We ran OFR2 on rocksalt zirconium(IV) carbide and found that its V/N is 13 Å^3/atom. Measurements on it find a volume of 12.98 Å³/atom (298 K, diffraction).

We ran optB86b-vdW on EuIrGe3 (I4mm) and found that its V/N is 20 Å^3/atom.

When brownmillerite Co₂Sr₂O₅ (No. 46) is calculated with MS2, the V/N is 13 Å^3/atom. Experiment gives it a volume of 13.36 Å³/atom (diffraction).

When In₃Tm (No. 221) is calculated with LDA, the V/N is 22 Å^3/atom. Measurements on it find a volume of 23.72 Å³/atom (diffraction).

When ZnEu₂BaO₅ (No. 62) is calculated with PBE+D3, the V/N is 14 Å^3/atom. In experiments on it, the volume is 14.48 Å³/atom (diffraction).

We ran BEEF-vdW on trigonal tellurium and found that its V/N is 37 Å^3/atom. In experiments on Te (P3121), the volume is 33.94 Å³/atom (diffraction).

When orthorhombic calcium metastannate is calculated with PBE0, the V/N is 12 Å^3/atom. Measurements on it find a volume of 12.42 Å³/atom (diffraction).

We ran vdW-DF-cx on praseodymium hexaboride (No. 221) and found that its V/N is 10 Å^3/atom. In experiments on PrB6 (Pm-3m), the volume is 10.00 Å³/atom (diffraction).